We ran PET-OMat-S (machine-learned potential) on a sheet of Bi2SSeTe (+1.5% biaxial strain in its plane) (remark: without LO-TO splitting) and found that its top optical phonon is 203 cm-1. We ran SevenNet-l3i5 (machine-learned potential) on As2Ga6PSb3 in P31m, #157 (on the lattice of Al6As2PSb3) (remark: without LO-TO splitting) and found that its top optical phonon is 313 cm-1. We ran PET-OMat-S (machine-learned potential) on cubic O2Zr (at 1.5 GPa) (remark: without LO-TO splitting) and found that its top optical phonon is 551 cm-1. As measured, O2Zr (monoclinic, P21/c) at ambient pressure has a highest zone-centre phonon of 757 cm⁻¹ (highest Raman-active mode, Raman spectroscopy). When L12 Rh3Ta in Pm-3m, #221 is calculated with GGA-PBE (remark: without LO-TO splitting), the top optical phonon is 218 cm-1. We ran PBE+D3(BJ) on PtS2 in P-3m1, #164 (+2% biaxial strain in the (0001) plane) (remark: without LO-TO splitting) and found that its top optical phonon is 326 cm-1. In experiments on PtS2 (P-3m1), the highest zone-centre phonon is 343 cm⁻¹ (film, Raman). When rock salt FK is calculated with GGA-PBEsol (remark: without LO-TO splitting), the top optical phonon is 184 cm-1. Measurements on FK (Fm-3m) find a highest zone-centre phonon of 185.8 cm⁻¹. We ran MEAM (force field) on CoFe7 in P2/m, #10 (remark: without LO-TO splitting) and found that its top optical phonon is 296 cm-1. We ran GGA-PBEsol on ordered Mg0.5Cd0.5Te in P3m1, #156 (at 4 GPa) (remark: without LO-TO splitting) and found that its top optical phonon is 278 cm-1.